Computed values

crystal; space group; system; theory; calculated direct band gap [eV]; experiment
NaYF4; R-3m; -; PBE0@PBE; 9.637; -
α-V2O5; -; (010) facet, 5.8 Å thick; DFT-r2SCAN; 2.080; bulk V2O5 (Pmmn): smallest direct gap = 2.3 eV (powder, diffuse reflectance)
cubic GaP; -; (110) facet, 3.8 Å thick; DFT-PBEsol; 1.998; bulk GaP (zincblende, F-43m): smallest direct gap = 2.78 eV (300 K)
K4HfCS6; Imm2; (010) facet, 17.0 Å thick; HSE06@PBE; 2.826; -
Li2SnN2; P-3m1; (11-20) facet, 6.5 Å thick; DFT-HSE06; 1.970; -
4H-SnS2; -; -; HSE06+D3(BJ); 2.246; SnS2 (CdI2 type, P-3m1): smallest direct gap = 2.88 eV (single crystal, forbidden direct transitions, optical absorption)
SiO2; I41/amd; (100) surface, 3.5 Å film; PBE0@PBE; 7.810; bulk SiO2 (P42/mnm): optical gap = 8.75 eV (single crystal, 290 K, optical absorption threshold)
ordered In0.25Ga0.5Al0.25Sb; R3m; (11-20) facet, 4.4 Å thick; DFT-r2SCAN; 1.621; -
beta-GaSe; -; -; DFT (LDA); 0.611; smallest direct gap = 1.97 eV (powder, diffuse reflectance)
Bi2O2Te; I4/mmm; (101) facet, 7.6 Å thick; DFT-PBEsol; 1.091; -
alpha-MoTe2; -; nanosheet, 2 monolayers; HSE06@PBE; 1.464; MoTe2 (P63/mmc): smallest direct gap = 1.06 eV (roughly, as the A exciton's energy, at an unstated temperature, by spectroscopic ellipsometry, on exfoliated multilayer flakes)
Si3Ge2Sn; Imm2; (100) facet, H-passivated thin film, t = 4.1 Å; DFT-PBEsol; 1.463; -